Compound & Space group & Case & Theory & Result & experiment \\
\hline
trigonal TiSnTaS6 (titanium tin tantalum sulfide) & P3m1 & neutral titanium vacancy (V_Ti), 36-atom supercell, elemental reference states & PBE+D3(BJ) & defect formation energy 7.5 eV & - \\
triclinic Zr2Ta5C7 (zirconium tantalum carbide) & P-1 & neutral zirconium-on-tantalum antisite (Zr_Ta) (site 3 of 3), 28-atom supercell & DFT (PBEsol) & mean density of states in a window of roughly ±0.4 eV centred on EF 0.287 states/eV per atom & - \\
HfZrO4 & Cmmm & - & PET-OMat-S (machine-learned potential) & average volume per atom 13 Å^3/atom & - \\
cubic AlB3As4 & P-43m & - & DFT (r2SCAN) & computed Eg 1.1 eV & - \\
Ga2AlAsSb2 & Imm2 & (100) surface, 8.6 Å film & PBEsol+D3(BJ) & valence band maximum below the vacuum level 4.7 eV & - \\
tetragonal silicon carbide & I-4m2 & neutral silicon-on-carbon antisite (Si_C), (001)-oriented, in-plane biaxial strain of -1.2%, supercell size 32 atoms & HSE06@PBE & computed largest energy gap near the Fermi level 1.181 eV; computed E_LUMO − E_HOMO 1.181 eV & undoped SiC (4H polytype, P63mc): band gap = 3.26 eV \\
(001)-oriented orthorhombic molybdenum monoboride surface & - & t_film = 6.1 Å & DFT (r2SCAN) & work function Φ 4.2 eV & - \\
AlNbTe4 & P2/m & - & PBE+D3(BJ) & ΔHf -0.3 eV/atom & - \\